Computed values

CdHg₃ZnSe₅ (space group Imm2)
functional: HSE06
calculated smallest direct gap: 0.521 eV

Lu2O2Se (space group P63/mmc), (11-20) surface, 5.6 Å film
functional: SCAN+rVV10
calculated smallest direct gap: 2.282 eV

RbScS₂(112̄0) (space group R3̄m), 7.6 Å film
functional: HISS
calculated smallest direct gap: 3.714 eV

HgSe(100) (space group Pmmn), 8.7 Å film
functional: HISS+SOC
calculated smallest direct gap: 1.643 eV
experimental value: bulk HgSe (F-43m): band gap = 0.0 eV (zero-gap material)

ceria (CeO2) (space group Fm-3m)
functional: HSE06
calculated smallest direct gap: 3.776 eV
experimental value: smallest direct gap = 3.27 eV (cubic fluorite, powder, UV-vis absorption)

In₂GaAs₃(110) (space group C222₁), 11.3 Å film
functional: HSE06
calculated smallest direct gap: 1.504 eV

KSnH (space group P21/m), (010) surface, 9.2 Å film
functional: HSE06
calculated smallest direct gap: 0.711 eV

FrCdI₃(001) (space group C2/m), 12.2 Å film
functional: HSE06
calculated smallest direct gap: 4.123 eV

In3AlO6 (space group P-6m2), (11-20) surface, 3.4 Å film
functional: HSE06
calculated smallest direct gap: 3.216 eV

Zr₂TiS₃Se₃ (space group Cm)
functional: LDA
remark: doubtful: the gap is so narrow that the bands may be crossed or inverted
calculated smallest direct gap: 0.229 eV

Fr₃IrF₆(110) (space group Fm3̄m), 6.8 Å film
functional: r2SCAN
remark: doubtful: the cells may differ in a second way, such as a distortion that only some of them made, so their differences needn't come from the stated change
calculated smallest direct gap: 2.194 eV

Si7C (space group I-42m), (100) surface, 5.2 Å film
functional: TASK
calculated smallest direct gap: 0.434 eV

RbReO4 (space group I41/a), (001) surface, 13.0 Å film
functional: N12-SX
calculated smallest direct gap: 6.015 eV

Sr₅CaO₆(010) (space group C2/m), 10.8 Å film
functional: HSE06
calculated smallest direct gap: 2.875 eV

MgSnO2 (space group Ama2), (010) surface, 9.3 Å film
functional: HSE06
calculated smallest direct gap: 2.612 eV

Mg₂ZnO₃ (space group Cmc2₁)
functional: HSE06
calculated smallest direct gap: 4.267 eV

SrSn₅Te₆(010) (space group C2/m), 13.5 Å film
functional: HSE06
calculated smallest direct gap: 1.020 eV

Fr2NaAsBr6 (space group Fm-3m), (110) surface, 11.7 Å film
functional: r2SCAN
calculated smallest direct gap: 2.578 eV

GaAl₄N₅(100) (space group I4̄), 13.9 Å film
functional: HSE06
calculated smallest direct gap: 2.069 eV

Al₂BAs₃(100) (space group I4̄m2), 7.5 Å film
functional: LDA
remark: doubtful: the gap is so narrow that the bands may be crossed or inverted
calculated smallest direct gap: 0.762 eV

K3H2F (space group Immm), (100) surface, 9.7 Å film
functional: r2SCAN+rVV10
calculated smallest direct gap: 3.525 eV

PBr₅(010) (space group Pbcm), 8.8 Å film
functional: HSE06
calculated smallest direct gap: 2.819 eV

ScIn₄N₅ (space group Cm)
functional: HISS
calculated smallest direct gap: 2.071 eV

CaHSBr(112̄0) (space group P6₃mc), 4.3 Å film
functional: HSE06
calculated smallest direct gap: 5.417 eV